First-principles data

GeCSi2O8 (P3) (at 10 GPa) was studied in PBE, where its change in volume equals -11.32 %.
Within PBEsol, a 2D sheet of BiAsSe2Te is found to have a mean distance to the nearest neighbour of 2.819 Å, a height between the outermost atoms of 6.799 Å, a lattice constant a of 4.010 Å and a mean distance from the Bi site to its 6 nearest neighbours of 2.934 Å.
ZrSn3S8 (P-3m1, #164) was studied in r2SCAN+rVV10, where its hole mass (harmonic mean over directions) equals 0.747 m_e.
Within LAK, Sn7Si5 (P3m1, #156) ((0001) plane strained biaxially by -3%) is found to have a calculated band gap of 0.0 eV.
Within vdW-DF-cx, BeZn4Se5 (I-4m2, #119) (remark: doubtful: it includes the strain energy of another functional's geometry) is found to have a formation energy of -0.7 eV per atom.
rhombohedral trinickel diselenide (R32, #155) was studied in LDA, where its density of states within about 0.2 eV of the Fermi level equals 0.392 states/eV per atom.
InBAsP (Pmn21, #31) was studied in PET-OMAD-S+D3(BJ) (machine-learned potential), where its volume equals 18 Å³ per atom.
Experiment gives WS2 (P63/mmc) a smallest direct gap of 1.97 eV (spectroscopic ellipsometry). 2H-tungsten disulfide was studied in PBE, where its calculated smallest direct gap equals 1.792 eV.
FeIr (R-3m, #166) (biaxially strained by +3% in the (0001) plane, cell otherwise fixed) was studied in PBE (remark: doubtful: the average over energy may be far from the value at the Fermi level itself, and can even change the other way), where its density of states within about 0.4 eV of the Fermi level equals 0.920 states/eV per atom.
GeTi3O8 (P312, #149) (uniaxial [0001] strain of -4.5%) was studied in LDA, where its calculated smallest direct gap equals 3.595 eV.
Within LDA, ordered Hf0.5Ti0.5N (P4/mmm, #123) is found to have a formation energy of -2.2 eV per atom.
Within GW (G0W0@PBE), PbMgSeTe (P3m1, #156) (3 GPa) is found to have a calculated band gap of 1.1 eV.
Within r2SCAN, B3P2As (Cmc21, #36) is found to have a formation energy of -0.3 eV per atom.
FePtPdNi (R3m, #160) ((10-10) plane strained biaxially by +1%) was studied in PBEsol, where its volume equals 13 Å³ per atom.
Within SevenNet-l3i5 (machine-learned potential), IrNi5Cu2Al8 (Cmmm, #65) is found to have a lowest optical phonon at the zone centre (negative if imaginary) of 43.02 cm⁻¹.
Within HSE06, a 2D sheet of CoNbS4 is found to have an ionization potential of 6.1 eV.